Simulation summary

Within PBEsol, Zr₄Mg₅ (space group I4/mmm, no. 139) is found to have a C33 of 77.08 GPa, a C44 of 54.94 GPa, an isotropic Poisson ratio (VRH) of 0.275, a longitudinal wave speed c_L in a polycrystal of 5.003 km/s, a transverse sound velocity v_t of the polycrystalline aggregate of 2.787 km/s and a Θ_D (elastic) of 328.8 K. Within HSE06, Ag₂SrSeTe (space group P3m1, no. 156) (biaxial ε_∥ = -1.5%, (101̄0) plane) is found to have a c of 7.375 angstrom, a density of 6.312 g/cm3, an average nearest-neighbor distance of 2.853 angstrom, a smallest first-neighbour distance of tellurium of 2.835 angstrom, a maximum distance from Te to its first-shell neighbors of 2.845 angstrom and an ε_⊥ (normal to the (101̄0) plane) of 1.310 %. Within HSE06, ScPd2Sb (space group Fm-3m) is found to have a mean atomic volume of 18 Å3/atom. Within HSE06, ZnPdY₂O₆ (space group R3̄, no. 148) is found to have an average electron effective mass of 1.51 m0. Within HSE06, AlGa₃NSb₃ (space group R3m, no. 160) is found to have a computed electronic band gap of 0.0 eV. Within MACE-MPA-0 (machine-learned potential), Cd₂Sn₂S₃Se (space group P4/mmm, no. 123) is found to have a bulk modulus B of 53 GPa. Within r2SCAN, GaCd₂AgSe₄ (space group Cm, no. 8) (biaxial ε_∥ = +2%, (010) plane) is found to have a mean atomic volume of 27 Å3/atom. NiPtCo₄ (space group P6̄m2, no. 187) was studied in MACE-MPA-0 (machine-learned potential), where its C44 equals 73.67 GPa, its isotropic Poisson ratio (VRH) equals 0.300, its longitudinal wave speed c_L in a polycrystal equals 5.394 km/s, its transverse sound velocity v_t of the polycrystalline aggregate equals 2.885 km/s and its Θ_D (elastic) equals 418.8 K. W₂TaC (space group Cmmm, no. 65) was studied in r2SCAN, where its formation energy per atom equals -0.1 eV/atom. CrNi (space group P4/mmm) was studied in LDA (remark: doubtful: it includes the strain energy of another functional's geometry), where its formation energy per atom equals 0.0 eV/atom. Within MACE-MPA-0 (machine-learned potential), CdPb₄S₃Se₂ (space group I4/mmm, no. 139) is found to have a C44 of 10.28 GPa, an isotropic Poisson ratio (VRH) of 0.263, a longitudinal wave speed c_L in a polycrystal of 2.890 km/s, a transverse sound velocity v_t of the polycrystalline aggregate of 1.638 km/s and a Θ_D (elastic) of 179.3 K. Within revM06, SrNbNO2 (space group Ima2) (at 15 GPa) is found to have a computed electronic band gap of 4.0 eV. When SrNbNO2 (alloy, I4/mcm) at ambient pressure is measured, the band gap is 1.9 eV (optical absorption edge). Within r2SCAN, CuFeAg₂As₂O₈ (space group P4̄, no. 81) is found to have a formation energy per atom of -1.0 eV/atom. NiCuMn₂Se₄ (space group P4̄2m, no. 111) was studied in PBEsol, where its electronic DOS in a window of about ±0.2 eV centered on the Fermi energy equals 0.493 states/eV per atom, its spin polarization near the Fermi level equals 96.82 % and its maximum spin magnetic moment on a single atom equals 3.388 μB. Nb2Re2S7Te (space group Pm) (+1% uniaxial strain along [010]) was studied in HISS, where its computed minimum direct energy gap equals 1.664 eV and its hole eff. mass (directional harmonic avg.) equals 1.682 m0. Within GW (G0W0 from PBE), InCd₂NaSe₄ (space group I4̄2m, no. 121) (constrained to the AgCd₂InSe₄ lattice) is found to have a computed electronic band gap of 2.1 eV. MnSb (manganese monoantimonide) (space group Cmcm, no. 63) was studied in PBEsol, where its electronic DOS in a window of about ±0.4 eV centered on the Fermi energy equals 0.880 states/eV per atom, its spin polarization near the Fermi level equals -35.94 % and its maximum spin magnetic moment on a single atom equals 2.888 μB. Measurements on MnSb (P63/mmc) find an ordered moment of 3.3 μB (powder, for Mn, 293 K, form factor extrapolated to H = 0, neutron diffraction). InMnGaH6 (space group P312) was studied in PBEsol (remark: doubtful), where its mean atomic volume equals 10 Å3/atom. Within r²SCAN+rVV10, NaBiS₂ (sodium bismuth disulfide) (space group I4₁/amd, no. 141) is found to have a mean atomic volume of 23 Å3/atom. Ca₄SiGeO₈ (space group Cmmm, no. 65) was studied in SevenNet-0 (machine-learned potential), where its formation energy per atom equals -2.7 eV/atom. Within LDA, TaTl₂SCl₅ (space group I4mm, no. 107) (remark: doubtful: it includes the strain energy of another functional's geometry) is found to have a formation energy per atom of -1.2 eV/atom. isoferroplatinum (Pt₃Fe) (P = 2.5 GPa) was studied in r2SCAN (remark: not the ground state), where its lattice parameter a equals 3.878 angstrom, its density equals 18.26 g/cm3, its average nearest-neighbor distance equals 2.742 angstrom, its smallest first-neighbour distance of platinum equals 2.742 angstrom, its maximum distance from Pt to its first-shell neighbors equals 2.742 angstrom and its volume change equals -1.004 %. Experimentally, Pt3Fe (Pm-3m) at ambient pressure has a = 3.864 Å (diffraction). Experimentally, Pt3Fe (isoferroplatinum, Pm-3m) at ambient pressure has a density of 18.41 g/cm³ (calculated from X-ray cell). CrSnS2 (space group R-3m) (spins 120° spiral) was studied in PBEsol, where its electronic DOS in a window of about ±0.4 eV centered on the Fermi energy equals 0.560 states/eV per atom, its maximum spin magnetic moment on a single atom equals 2.473 μB and its energy relative to the ferromagnetically initialized state equals -0.235 meV per Cr atom. Ru₂Co₃Mo₃ (space group Pmm2, no. 25) was studied in r2SCAN, where its spin polarization near the Fermi level equals -33.86 % and its maximum spin magnetic moment on a single atom equals 2.046 μB.